{"compound": "Si₄C₃Ge", "space_group": "P3m1", "method": "rVV10", "enthalpy of formation [eV/atom]": 0.05}
{"compound": "hexagonal Laves phase TiFe₂", "system": "uniaxial [0001] strain of +1.2%", "method": "PBEsol", "magnetization M [Bohr magnetons per atom]": 0.81}
{"compound": "SiAl₂", "space_group": "I4/mmm", "method": "LDA", "electronic DOS in a window of about ±0.2 eV centered on the Fermi energy [states/eV per atom]": 0.411}
{"compound": "SnSi₄C₅", "space_group": "R3m", "method": "MACE-MPA-0+D3(BJ) (machine-learned potential)", "volume [A^3/atom]": 11.4}
{"compound": "SnSi₃C₂Ge₂", "space_group": "P3m1", "system": "-1% (0001) biaxial strain", "method": "LDA", "a-axis lattice constant [Å]": 3.531, "unit-cell edge length c [Å]": 24.02, "calculated density [g/cm^3]": 4.765, "mean nearest-neighbour (NN) spacing [Å]": 2.057, "shortest Ge–neighbor distance in the first coordination shell [Å]": 2.268, "longest Ge–neighbour distance in the first coordination sphere [Å]": 2.377}
{"compound": "CrFeB₂", "space_group": "I4₁md", "system": "uniaxial [110] strain of +2%", "method": "SevenNet-l3i5 (machine-learned potential)", "volume [A^3/atom]": 8.4}
{"compound": "InGa2N2As", "space_group": "P3m1", "system": "-3% biaxial strain in the (11-20) plane", "method": "PET-MAD-S 1.6 (machine-learned potential)", "volume [A^3/atom]": 15.7}
{"compound": "CuBiTe₂", "space_group": "R-3m", "method": "HSEsol", "calculated band-gap energy [eV]": 0.00}
{"compound": "ScYO3", "space_group": "R32", "method": "PBE", "electron effective mass [m_e]": 2.18}
{"compound": "Sr3ZrRuO7", "space_group": "I4mm", "method": "SevenNet-l3i5 (machine-learned potential)", "C44 [GPa]": 53.34, "Poisson's ratio νH in the Hill approximation": 0.290, "longitudinal sound velocity vl (polycrystalline) [km/s]": 6.405, "isotropic aggregate VS [km/s]": 3.481, "elastic Debye temperature θD [K]": 473.3}
{"compound": "CsRbCd₂F₆", "space_group": "Fm-3m", "system": "uniaxial [111] strain of +2%", "method": "RPBE", "electron effective mass [m_e]": 0.43}
{"compound": "wurtzite GaN", "space_group": "P63mc", "system": "-1% uniaxial strain along [1-100]", "experiment": "unstrained GaN (P63mc): highest zone-centre phonon = 692 cm⁻¹ (300 K, inelastic x-ray scattering)", "method": "PBE", "remark": "without LO-TO splitting", "highest-frequency Γ mode without LO–TO splitting [cm^-1]": 656}
{"compound": "Mg₂Zn₃O₅", "space_group": "R3m", "method": "SevenNet-l3i5 (machine-learned potential)", "lowest Γ-point phonon frequency excluding acoustic modes (imaginary reported as negative) [cm^-1]": 61.02}
{"compound": "Mn₂SSe", "space_group": "C222", "method": "PBE", "longest Mn–neighbour distance in the first coordination sphere [Å]": 2.508}
{"compound": "WReTe₄", "space_group": "Pm", "method": "PBE+rVV10L", "remark": "doubtful: it includes the strain energy of another functional's geometry", "enthalpy of formation [eV/atom]": -0.01}
{"compound": "tungsten telluride", "system": "two-dimensional crystal, strained +3% along both in-plane axes", "method": "SCAN", "conduction band minimum below the vacuum level [eV]": 4.04}
{"compound": "magnesium sulphide", "space_group": "P6₃mc", "system": "initial symmetry P63mc", "experiment": "MgS (Fm-3m): volume = 17.61 Å³/atom (diffraction)", "method": "r2SCAN+D3(BJ)", "volume [A^3/atom]": 22.3}
{"compound": "nitratine (sodium nitrate)", "system": "+0.75% (0001) biaxial strain", "method": "PBE", "calculated Eg (direct) [eV]": 3.284}
{"compound": "δ-MgB₂H₈", "method": "LDA", "hole effective mass (harmonic mean over directions) [m_e]": 1.857}
{"compound": "LiSe₂O₂Cl", "space_group": "Imm2", "method": "HSE06@PBE", "calculated Eg (direct) [eV]": 1.923}
{"compound": "Ti₂NbTaSi₄", "space_group": "Pmmm", "system": "+1.6% (010) biaxial strain", "method": "PBE", "a-axis lattice constant [Å]": 3.634, "b [Å]": 4.485, "unit-cell edge length c [Å]": 7.659, "calculated density [g/cm^3]": 6.411, "mean nearest-neighbour (NN) spacing [Å]": 2.623, "shortest Si–neighbor distance in the first coordination shell [Å]": 2.606}
{"compound": "HfTiFe₄", "space_group": "P-3m1", "method": "PBE", "enthalpy of formation [eV/atom]": -0.31}
{"compound": "Pb₃Ge₅", "space_group": "C222", "method": "r2SCAN", "enthalpy of formation [eV/atom]": 0.30}
{"compound": "ZnGeO₂", "space_group": "P4/nmm", "method": "rev-vdW-DF2", "volume [A^3/atom]": 13.6}
{"compound": "Ge₁₁Si", "space_group": "Cm", "method": "Tersoff (force field)", "VRH shear modulus G [GPa]": 57.82, "isotropic Young's modulus in the Voigt–Reuss–Hill (VRH) scheme [GPa]": 138.9, "Poisson's ratio νH in the Hill approximation": 0.201, "estimated Vickers hardness (empirical correlation) [GPa]": 8.731, "longitudinal sound velocity vl (polycrystalline) [km/s]": 5.499, "isotropic aggregate VS [km/s]": 3.364}
{"compound": "WMoO₆", "space_group": "Amm2", "method": "rev-vdW-DF2", "a-axis lattice constant [Å]": 3.764, "b [Å]": 3.778, "unit-cell edge length c [Å]": 14.32, "calculated density [g/cm^3]": 6.128, "mean nearest-neighbour (NN) spacing [Å]": 1.812, "shortest W–neighbor distance in the first coordination shell [Å]": 1.712}
{"compound": "Ba2FeTaO6", "space_group": "P4/mmm", "method": "PBE", "calculated band-gap energy [eV]": 0.00}
{"compound": "Bi₂Te₂Se", "space_group": "R-3m", "system": "-1.5% (0001) biaxial strain", "experiment": "unstrained Bi2Te2Se (kawazulite, rhombohedral tetradymite-type, R-3m): band gap = 0.28 eV (295 K, infrared transmission)", "method": "PBE+D3(BJ)", "calculated band-gap energy [eV]": 0.17}
{"compound": "K4AgAuBi2", "space_group": "C2/m", "system": "+1% biaxial strain in the (100) plane, other dimensions held", "method": "r2SCAN", "mean nearest-neighbour (NN) spacing [Å]": 3.209, "shortest Au–neighbor distance in the first coordination shell [Å]": 2.763, "longest Au–neighbour distance in the first coordination sphere [Å]": 2.763}
{"compound": "RuAl₂", "space_group": "I4/mmm", "system": "uniaxial [100] strain of -1.5%", "method": "MACE-MPA-0 (machine-learned potential)", "volume [A^3/atom]": 13.7}
{"compound": "ZrSnTe4", "system": "sheet, +1.6% biaxial strain in its plane", "method": "PBEsol", "mean nearest-neighbour (NN) spacing [Å]": 2.903, "thickness excluding van der Waals radii [Å]": 3.518, "shortest Te–neighbor distance in the first coordination shell [Å]": 2.893, "longest Te–neighbour distance in the first coordination sphere [Å]": 3.036}
{"compound": "silver indium telluride", "space_group": "R3m", "experiment": "AgInTe2 (I-42d): volume = 33.02 Å³/atom (diffraction)", "method": "PET-MAD-S 1.6 (machine-learned potential)", "volume [A^3/atom]": 34.1}